Calculations on lithium copper oxide (Li2CuO2) [Immm, orthorhombic] with r2SCAN yield a net moment of 0.00 μB per atom. Experiment gives it a saturation moment per atom of 0.198 μB (single crystal, in a saturating field, 1.45 K, pulsed-field magnetization to 60 T).
Calculations on Mg2TeO5 [Cmcm] with HSE06 yield a calculated band gap of 4.17 eV.
Calculations on the Ti-Nb-Bi compound Ti2NbBi [P42/mmc, tetragonal] with r2SCAN yield a density of 8.73 g/cm³, an energy above competing phases of 80 meV/atom, a cohesive energy of 4.61 eV/atom and a states at Fermi level of 0.73 per eV per atom.
With first-order quasi-harmonic phonons in HSE06 (with r2SCAN's k-mesh correction), we obtain for ZnSc2O4 spinel a volume at 300 K with vibrations by HSE06 of 12.03 Å³ per atom and a share of the positive part of the expansion at 300 K that modes with a negative Grüneisen parameter cancel, by HSE06 of 4 %.